Simulation summary

When a (111)-oriented fluorite-type Al2Au surface (17.3 Å thick layer) is calculated with LDA, the mean density of states in a window of roughly ±0.2 eV centred on EF is 0.415 states/eV per atom.
We ran rev-vdW-DF2 on a (110)-oriented Cs1 Hg1 Se3 Y1 surface (Cmcm) (4.1 Å thick layer) and found that its valence band maximum below the vacuum level is 4.94 eV.
When PtF4 (Fdd2) is measured, a = 9.284, b = 9.59, c = 5.712 Å (293 K, diffraction, on the paper's own axes) and the density is 7.08 g/cm³. We ran PBE on platinum tetrafluoride (Fdd2) and found that its cell parameter a is 9.481 Å, its lattice parameter b is 9.595 Å, its lattice parameter c is 6.041 Å, its calculated density is 6.553 g cm⁻³, its mean distance to the closest neighbouring atom is 1.927 Å and its shortest interatomic distance d_min is 1.884 Å.
When Pt2 S2 Se4 Ti1 (Cm) is calculated with GLLB-SC, the hole conductivity effective mass (directional harmonic mean) is 0.813 m_0.